Computed values

1. A15 PbNb₃: r2SCAN+D4 lattice parameter along the a axis 5.342 angstrom; vs experiment: a = 5.27 Å (Cr3Si type)
2. pyrite CoS₂: HSEsol (remark: in the listed cell's axes, as a mean over any domains of the calculated Pbca structure) elastic stiffness coefficient c11 251 GPa, elastic stiffness coefficient c12 45.6 GPa, elastic stiffness coefficient c13 45.6 GPa, elastic stiffness coefficient c33 251 GPa, elastic stiffness coefficient c44 83.0 GPa, elastic stiffness coefficient c66 83.0 GPa
3. Ag₂Sc (I4/mmm, No. 139): vdW-DF2 atomic volume 21 Å³/atom
4. ZnBi₂B₂O₇ (Pba2, No. 32): r2SCAN0 compression modulus 106 GPa
5. BaSm2ZnO5 (Pnma): PBEsol atomic volume 14 Å³/atom; vs experiment: volume = 14.66 Å³/atom (diffraction)
6. CrP₄ (C2/c, No. 15): PBE0 Cr spin moment 1.79 μ_B
7. åkermanite (MgCa₂Si₂O₇): SCAN modulus of elasticity in shear (isotropic) 43.3 GPa, polycrystalline Young's modulus E 113 GPa, ν (polycrystalline) 0.307, elastic stiffness coefficient c11 159 GPa, elastic stiffness coefficient c12 93.1 GPa, elastic stiffness coefficient c13 52.6 GPa; vs experiment: C11 = 175 GPa (295 K, piezoelectric resonance), C13 = 66 GPa (295 K, piezoelectric resonance)
8. CdCl2-type NiI2 (R-3m): PBE lattice parameter along the a axis 3.965 angstrom, unit cell dimension c 21.544 angstrom; vs experiment: a = 3.892 Å (CdCl2 type)
9. millerite (NiS): HSE06 atomic volume 15 Å³/atom; vs experiment: volume = 13.96 Å³/atom (diffraction)
10. Nb: LDA compression modulus 192 GPa; vs experiment: bulk modulus = 169 GPa (bcc)
11. CdSiP2 (I-42d): revPBE modulus of elasticity in shear (isotropic) 38.5 GPa, polycrystalline Young's modulus E 97.7 GPa, ν (polycrystalline) 0.268, elastic stiffness coefficient c11 110 GPa, elastic stiffness coefficient c12 48.2 GPa, elastic stiffness coefficient c13 55.2 GPa
12. alpha-Zn₂SiO₄: PBE E_form -2.0 eV/atom; vs experiment: formation enthalpy = -1643 kJ/mol, or -2.433 eV/atom (298 K, Kubaschewski's thermochemical tables)
13. galena (PbS) (Fm-3m): revPBE+D3 elastic stiffness coefficient c33 149 GPa, elastic stiffness coefficient c44 18.1 GPa, elastic stiffness coefficient c66 18.1 GPa; vs experiment: C44 = 25 GPa (galena, single crystal, 298 K)
14. cryolite (AlNa₃F₆): BEEF-vdW atomic volume 12 Å³/atom; vs experiment: volume = 11.75 Å³/atom (diffraction)
15. MnSO4 (Cmcm): HSE06+D3 (remark: D3 may have made this false) Mn spin moment 4.24 μ_B; vs experiment: ordered moment = 4.8 μB (orthorhombic, for Mn, 4.2 K)
16. Fe₂YbO₄ (R3̄m, No. 166): optB88-vdW Yb spin moment 0.49 μ_B, Fe spin moment 3.30 μ_B, O spin moment 0.17 μ_B
17. NdB₄ (P4/mbm, No. 127): PBEsol atomic volume 11 Å³/atom; vs experiment: volume = 10.56 Å³/atom (diffraction)
18. EuRu4Sb12 (Im-3): r2SCANh T_Debye 292 K; vs experiment: Debye temperature = 262 K (filled skutterudite, single crystal, calorimetric, fitted together with an Einstein mode)
19. Co2MnGe (Fm-3m): r2SCAN atomic volume 11 Å³/atom
20. YbPO₄ (I4₁/amd, No. 141): r2SCAN+rVV10 Yb spin moment 0.97 μ_B
21. Be (P6₃/mmc, No. 194): RPBE (remark: the same as without the splitting, since it has no polar mode) highest vibrational frequency at Γ including longitudinal-transverse optical splitting 678 cm^-1
22. CaWO4 (I41/a): revPBE+D3 highest vibrational frequency at Γ including longitudinal-transverse optical splitting 899 cm^-1
23. vacancy-ordered double perovskite SnRb₂Br₆ (Fm3̄m, No. 225): BLYP calculated lowest direct bandgap 1.17 eV
24. Zr5Ge3 (P63/mcm): OFR2 E_form -0.9 eV/atom